Crystal, Space group, System, Functional, Remark, Result, observed
InMg₂SbO₆, No. 146, -1% [0001] uniaxial strain, LDA, -, theoretical Eg 2.44 eV, -
AgCd2GaO4, Aem2, -, r2SCAN, -, formation enthalpy -1.24 eV/atom, -
GaAu₂Mg, No. 194, (112̄0)-plane biaxial strain: +1.5%, r2SCAN, -, volume 18.3 Å³/atom, "unstrained GaAu2Mg (P63/mmc): volume 17.91 Å³/atom (297 K, diffraction)"
half-Heusler ErNiBi, F-43m, -, LDA+U, -, volume 20.8 Å³/atom, -
CuCa₂PbSi₂O₈, No. 164, fixed BaCa₂CuSi₂O₈ cell, BLYP, "doubtful: the run may have ended in a false, metastable or unconverged electronic or spin state", net magnetic moment μ 0.00 μ_B/atom, -
Ni₅CoFe₂, No. 47, +2.4% [001] uniaxial strain, MEAM (force field), -, strain energy 3.764 meV/atom; applied uniaxial stress (σ > 0 for tension) 4.514 GPa, -
δ-hafnium(III) nitride, -, -, WC, -, electronic density of states near the Fermi level (within about 0.2 eV) 0.302 states/eV per atom; average band velocity magnitude at EF 10.96 10⁵ m/s, -
ScO2, C2/m, -2.4% biaxial strain in the (001) plane, BLYP, doubtful, hole effective mass (harmonic mean over directions) 2.304 m_0, -
Ni₂CoFe₄, No. 42, (001)-plane biaxial strain: +1%, r2SCAN, -, theoretical Eg 0.00 eV, -
Pb₅S₂SeTe₂, No. 107, (110)-plane biaxial strain: +1.6%, PBEsol, -, electron band mass 0.74 m_0, -
Pt₆Pd, No. 166, -, PBEsol, -, electronic density of states near the Fermi level (within about 0.2 eV) 0.942 states/eV per atom, -
BiYNa₂O₄, No. 10, -, MACE-MPA-0 (machine-learned potential), without LO-TO splitting, highest-frequency Γ mode without LO–TO splitting 461 cm-1, -
alpha-diplatinum silicide, -, -1% [110] uniaxial strain, r2SCAN, -, mean transverse strain ε_trans 0.280 %, -
RuY₂LiO₆, No. 14, fixed LiLa₂RuO₆ cell, EV93, -, highest spin magnetic moment among all atomic sites 2.034 Bohr magnetons, -
Pt₂LaCaSi₄, No. 38, -, r²SCAN+rVV10, -, formation enthalpy -0.97 eV/atom, -
Ga₅InB₂P₈, No. 160, -, r2SCAN, -, volume 18.7 Å³/atom, -
InSb3S2Te4, Pm, +1% biaxial strain in the (001) plane, r²SCAN50, -, theoretical Eg 2.12 eV, -
C₆H₂₃N₃NiO₇Te, No. 2, -, rVV10, -, ρ 2.020 g cm⁻³; mean nearest-neighbour distance 1.167 angstrom; a 7.544 angstrom; unit cell dimension b 8.552 angstrom; c lattice constant 12.09 angstrom; mean Te-site bond distance (CN = 4) 1.863 angstrom, -
Ca4Pd3PtZn2, C2, -, PET-OMat-S (machine-learned potential), -, formation enthalpy -0.74 eV/atom, -
PdHfSb, No. 189, -, LDA, -, volume 18.6 Å³/atom, -
Fe2NiB2, P4/mbm, -, PBEsol, -, a 5.312 angstrom; c lattice constant 2.927 angstrom; ρ 7.720 g cm⁻³; mean nearest-neighbour distance 2.004 angstrom, -
POF, No. 4, +3.6% [001] uniaxial strain, r²SCAN+D3(BJ), doubtful, hole effective mass (harmonic mean over directions) 1.125 m_0, -
ZnZrMg, No. 129, -, BLYP, -, volume 20.6 Å³/atom, -
GaNaCl₃Br, No. 8, "uniaxially strained by -3.6% along [010], zero transverse strain", evGW0@r²SCAN, -, theoretical direct band gap 7.359 eV, -